According to DFT-PBE, rutile GeO₂ [P4₂/mnm] (+2.4% isotropic strain within the (001) plane) has a lattice parameter along the a axis of 4.594 Å, a c lattice constant of 2.870 Å, a volumetric mass density of 5.738 g/cc, an average nearest-neighbour interatomic distance of 1.895 Å, a shortest bond length from O to its first coordination sphere of 1.895 Å and a largest O–ligand distance in the first coordination shell of 2.011 Å. In the lab, unstrained GeO2 (P42/mnm) shows a = 4.396 Å (298 K, X-ray powder diffraction). In the lab, unstrained GeO2 (argutite, P42/mnm) shows a density of 6.28 g/cm³ (from X-ray cell).
According to DFT-PBE, ordered Si₀.₅Ge₀.₅ [P3̄m1] has a lattice parameter along the a axis of 3.962 Å, a c lattice constant of 19.38 Å, a volumetric mass density of 3.808 g/cc and an average nearest-neighbour interatomic distance of 2.411 Å.